compound & symmetry & functional & volume [Å³/atom] & measured \\
\hline
CoSSeTi$_{3}$Zr$_{3}$ & P-6 & MACE-MPA-0 (machine-learned potential) & 16.8 & - \\
BiIn$_{2}$Ni$_{2}$ & P3m1 & PBEsol & 18.9 & - \\
Cs$_{4}$PdPtTe$_{4}$ & C2/m & BLYP & 42.9 & - \\
ordered Cd$_{0.8}$Hg$_{0.2}$Te$_{0.1}$S$_{0.3}$Se$_{0.6}$ & Pm & PET-OMAD-S+D3(BJ) (machine-learned potential) & 26.8 & - \\
Au$_{5}$PdWZn & Fmm2 & r²SCAN & 16.6 & - \\
CdCs$_{2}$GeO$_{3}$S & P1 & HSE06 & 22.9 & - \\
CuSbSe & Pmn2$_{1}$ & r²SCAN & 21.4 & - \\
Ga$_{5}$N$_{2}$P$_{3}$ & Imm2 & r²SCAN & 16.3 & - \\
Na2LiRhH6 & Fm-3m & mBEEF & 9.4 & - \\
AsB$_{3}$N$_{2}$ & I-4m2 & PET-MAD-S 1.6+D3(BJ) (machine-learned potential) & 8.0 & - \\
Nb$_{2}$RuTa$_{2}$ & I4/mmm & PBEsol & 16.6 & - \\
In$_{4}$PdZn & P4/mmm & PBEsol & 22.0 & - \\
La3Ru2Cu4 & C2/m & r²SCAN & 20.8 & - \\
double perovskite Ba$_{2}$INaO$_{6}$ & - & WC & 14.6 & - \\
Ba$_{3}$Ge$_{2}$In$_{2}$ & Immm & PET-MAD-S 1.6 (machine-learned potential) & 34.3 & - \\
AsCs$_{2}$MgPPb & Pmm2 & PET-MAD-S 1.6 (machine-learned potential) & 33.6 & - \\
CrHf$_{2}$N$_{4}$Zr & Pmmm & PBEsol & 10.9 & - \\
Hf$_{5}$NbRh$_{4}$ & P4/mmm & MACE-MPA-0 (machine-learned potential) & 18.0 & - \\
MgTe$_{3}$Zn$_{2}$ & Cc & HSE06 & 30.6 & - \\
GeInO$_{3}$ & P-31m & r²SCAN & 14.7 & - \\
huanzalaite (magnesium tungstate) & - & r²SCAN & 10.9 & volume 11.00 Å³/atom (diffraction) \\
C$_{2}$InNb$_{4}$Se & P-6m2 & r²SCAN & 15.3 & - \\
MgO$_{5}$TiZr & C2/m & SevenNet-l3i5 (machine-learned potential) & 12.8 & - \\
SbSeTe & C2/m & PBEsol & 29.3 & - \\
V6MoMn & P4/mmm & PET-OMat-S (machine-learned potential) & 13.3 & - \\
Co4Pd3Pt3Ni2 & P1 & r²SCAN & 13.2 & - \\
CaCdO$_{2}$ & P4/mmm & PBEsol & 14.2 & - \\
scheelite-type erbium orthovanadate & - & PBEsol & 11.4 & ErVO4 (I41/amd): volume 13.17 Å³/atom (diffraction) \\
Co$_{5}$Fe & P-62m & MACE-MPA-0 (machine-learned potential) & 11.1 & - \\
ordered Al$_{0.5}$Ga$_{0.5}$In$_{3}$N$_{3}$As & Cm & r2SCAN+rVV10 & 16.7 & - \\
beta-MoNi$_{4}$ & - & SevenNet-l3i5 (machine-learned potential) & 11.7 & volume 11.66 Å³/atom (diffraction) \\
Ta2V2CN3 & P3m1 & PBEsol & 11.8 & - \\